Computed values

MnC6N2H4Br2 [P21]
functional: r2SCAN+rVV10
bulk over shear modulus: 2.28
longitudinal sound speed: 3.08 km/s
transverse sound speed: 1.62 km/s
mean sound speed: 1.81 km/s
Debye temperature: 221 K
minimum lattice thermal conductivity: 0.59 W/(m K)

AgCrSe2 [R3m]
functional: r2SCAN
bulk over shear modulus: 2.75
longitudinal sound speed: 4.11 km/s
transverse sound speed: 2.03 km/s
mean sound speed: 2.28 km/s
Debye temperature: 246 K
minimum lattice thermal conductivity: 0.59 W/(m K)
measured: longitudinal speed of sound = 3.65 km/s (at room temperature, by the ultrasonic pulse-echo method), transverse speed of sound = 1.78 km/s (at room temperature, by the ultrasonic pulse-echo method), mean speed of sound = 2.003 km/s (295 K, Debye average of pulse-echo speeds of sound), Debye temperature = 172 K (polycrystal, from elastic constants, from pulse-echo speeds of sound at room temperature)